How well do first-principles methods describe BaGaGeH (P3m1)?

Lattice constant c
- calculated, DFT-PBE: 5.231 Å
- calculated, hybrid DFT (HSE06): 5.233 Å
- calculated, DFT (r2SCAN): 5.247 Å
- calculated, DFT-PBEsol: 5.088 Å
- experiment: 5.189 Å (diffraction)

Lattice constant a
- calculated, hybrid DFT (HSE06): 4.335 Å
- calculated, DFT-PBEsol: 4.309 Å
- calculated, DFT (r2SCAN): 4.327 Å
- calculated, DFT-PBE: 4.374 Å
- experiment: 4.334 Å (diffraction)